DFT results

## rhombohedral Ti2Y (space group R-3m, #166), at the lattice parameters of YSc2
HSE06 results
density of states within about 0.2 eV of the Fermi level: 0.946 states/eV per atom
mean Fermi velocity: 2.458 10⁵ m/s

## Ag2Cu (space group I4/mcm)
SCAN results
density of states within about 0.2 eV of the Fermi level: 0.295 states/eV per atom

## rhombohedral Cu3Ni2 (space group R-3m, #166)
rev-vdW-DF2 results
density of states within about 0.2 eV of the Fermi level: 0.660 states/eV per atom
spin polarisation near the Fermi level: -11.71 %
largest spin moment on one atom: 0.148 μB

## orthorhombic Bi3PS2 (space group Immm, #71)
PBEsol results
density of states within about 0.2 eV of the Fermi level: 0.456 states/eV per atom

## cubic ZnCa3 (space group Pm-3m, #221)
PBEsol results
density of states within about 0.2 eV of the Fermi level: 1.284 states/eV per atom

## orthorhombic Ag3Cd2 (space group Immm, #71), -3% [001] uniaxial strain
AM05 results
density of states within about 0.2 eV of the Fermi level: 0.276 states/eV per atom
energy relative to the unstrained cell: 4.533 meV/atom
uniaxial stress, positive in tension: -2.767 GPa

## hexagonal Ni6BSi2 (space group P-62m, #189)
OFR2 results
density of states within about 0.2 eV of the Fermi level: 0.454 states/eV per atom

## orthorhombic RuMo2Ti (space group Immm, #71), at the lattice parameters of TiV2Ru
AM05 results
density of states within about 0.2 eV of the Fermi level: 0.605 states/eV per atom
mean Fermi velocity: 6.083 10⁵ m/s

## orthorhombic NiPtRu4 (space group Cmmm, #65), at the lattice parameters of Fe4PtNi
MVS results
density of states within about 0.2 eV of the Fermi level: 0.871 states/eV per atom

## cubic PdOsSb (space group F-43m, #216)
PBEsol results
density of states within about 0.2 eV of the Fermi level: 0.514 states/eV per atom
mean Fermi velocity: 6.481 10⁵ m/s

## Ba3GeN (space group Pm-3m), on the lattice of Ba3SnN
PBEsol results
density of states within about 0.2 eV of the Fermi level: 1.369 states/eV per atom
Drude plasma energy (mean over directions): 2.891 eV
resistivity times mean free path, ρλ (mean over directions): 15.45 10⁻¹⁶ Ω m²

## 3R-Ta2CS2 (space group R-3m)
r2SCAN results
density of states within about 0.2 eV of the Fermi level: 0.263 states/eV per atom

## Cu3Au-type Ir3Ti, at 20 gigapascals
vdW-DF2 results
density of states within about 0.2 eV of the Fermi level: 0.730 states/eV per atom
mean Fermi velocity: 4.717 10⁵ m/s

## C54 titanium disilicide (space group Fddd, #70)
r2SCAN+rVV10 results
density of states within about 0.2 eV of the Fermi level: 0.346 states/eV per atom
Drude plasma energy (mean over directions): 5.345 eV
resistivity times mean free path, ρλ (mean over directions): 11.97 10⁻¹⁶ Ω m²
experiment: plasma energy 4.2 eV (Drude fit to optical constants)

## orthorhombic NiPtMoTi (space group Pmmm, #47), at the lattice parameters of VMoPtNi
r2SCAN results
density of states within about 0.2 eV of the Fermi level: 0.647 states/eV per atom
mean Fermi velocity: 4.276 10⁵ m/s
largest spin moment on one atom: 0.067 μB
Drude plasma energy (mean over directions): 5.500 eV
resistivity times mean free path, ρλ (mean over directions): 9.169 10⁻¹⁶ Ω m²

## BaIr2BAs (space group I4mm)
HSEsol results
density of states within about 0.2 eV of the Fermi level: 0.213 states/eV per atom

## tetragonal LaZn3Ca2 (space group P4/mmm, #123)
LDA results
density of states within about 0.2 eV of the Fermi level: 0.763 states/eV per atom

## hexagonal RhTiGe (space group P6_3/mmc, #194)
r2SCAN+D3(BJ) results
density of states within about 0.2 eV of the Fermi level: 0.576 states/eV per atom

## orthorhombic Sn7C (space group Pmm2, #25), -0.75% [001] uniaxial strain
r2SCAN results
density of states within about 0.2 eV of the Fermi level: 0.145 states/eV per atom
energy relative to the unstrained cell: 0.266 meV/atom
uniaxial stress, positive in tension: -0.396 GPa

## rhombohedral MoMnF6 (space group R-3, #148)
PBEsol results
density of states within about 0.2 eV of the Fermi level: 0.847 states/eV per atom
spin polarisation near the Fermi level: 100 %
shear modulus (Hill average): 18.21 GPa
Young's modulus (Hill average): 38.56 GPa
elastic constant C11: 33.34 GPa
elastic constant C12: -9.57 GPa

## orthorhombic In3Nb5 (space group Cmmm, #65)
r2SCAN results
density of states within about 0.2 eV of the Fermi level: 0.589 states/eV per atom

## Mn2CoSn (space group F-43m), +2% biaxial strain in the (111) plane, other dimensions held
SCAN results
density of states within about 0.2 eV of the Fermi level: 0.212 states/eV per atom
mean Fermi velocity: 8.112 10⁵ m/s

## orthorhombic PdCoTi4 (space group Cmmm, #65)
LAK results
density of states within about 0.2 eV of the Fermi level: 0.664 states/eV per atom

## cubic GaCdRhIr (space group F-43m, #216)
OFR2 results
density of states within about 0.2 eV of the Fermi level: 0.306 states/eV per atom
mean Fermi velocity: 7.431 10⁵ m/s